Computed values

With r2SCAN+U, we obtain for CoTiAs2O6 (space group No. 163) a heat of formation of -1.9 eV per atom.
With r²SCAN, we obtain for inverse perovskite LiBaH3 a heat of formation of -0.6 eV per atom.
Calculations on RbAgPo (space group Pnma) with r2SCAN+rVV10 yield a heat of formation of -0.6 eV per atom.
Calculations on B2 LaMg (space group No. 221) (without spin polarization) with r²SCAN yield a heat of formation of -0.1 eV per atom. When LaMg (Pm-3m) is measured, the formation enthalpy is -17.991 kJ/mol, or -0.093232 eV/atom (298 K).
With r2SCAN+rVV10, we obtain for K3As7 (space group No. 148) a heat of formation of -0.4 eV per atom.
Calculations on Ca5Mn4O9 (space group I4/mmm) with r2SCAN+U yield a heat of formation of -2.7 eV per atom.
Calculations on CaLa2VO6 (space group No. 14) with r2SCAN+U yield a heat of formation of -3.4 eV per atom.
Calculations on RbVCl3 (space group P63/mmc) with PBE yield a heat of formation of -1.6 eV per atom.
Calculations on LiCaVO4 (space group No. 82) with r2SCAN+U yield a heat of formation of -2.8 eV per atom.
With r²SCAN, we obtain for LiVH2 (space group No. 12) a heat of formation of -0.3 eV per atom.
With HSEsol, we obtain for KMgInAs2 (space group No. 10) a heat of formation of -0.6 eV per atom.
Calculations on OsReCl6 (space group No. 162) with r2SCAN+rVV10 yield a heat of formation of -0.6 eV per atom.
Calculations on AgV3S6 (space group No. 157) with r²SCAN yield a heat of formation of -0.9 eV per atom.
Calculations on Pd2Se3Cl (space group No. 2) with r2SCAN+rVV10 yield a heat of formation of -0.4 eV per atom.
Calculations on CsK2Ag3P2 (space group No. 166) with r²SCAN yield a heat of formation of -0.4 eV per atom.
Calculations on MnTiO4 (space group No. 12) with r2SCAN+U yield a heat of formation of -2.5 eV per atom.
Calculations on RaBaBr4 (space group P4/mmm) with r2SCAN+rVV10 yield a heat of formation of -2.5 eV per atom.
Calculations on Cu2FeSnS4 (space group I-42m) with r2SCAN+rVV10 yield a heat of formation of -0.5 eV per atom. In the lab, it shows a formation enthalpy of -417.3 kJ/mol (298.15 K, calorimetry of reaction from binary sulfides).
Calculations on Na3Fe4O8 (space group No. 5) with r²SCAN yield a heat of formation of -1.7 eV per atom.
With r²SCAN, we obtain for MgPb5 (space group No. 87) a heat of formation of 0.1 eV per atom.
Calculations on NaCo2F6 (space group No. 5) with r2SCAN+U yield a heat of formation of -2.4 eV per atom.
Calculations on HfMoO5 (space group No. 14) with r²SCAN yield a heat of formation of -2.8 eV per atom.
Calculations on MnVI4 (space group No. 74) with r2SCAN+rVV10 yield a heat of formation of -0.8 eV per atom.
Calculations on ScCrF5 (space group No. 12) with r2SCAN+U+rVV10 yield a heat of formation of -3.6 eV per atom.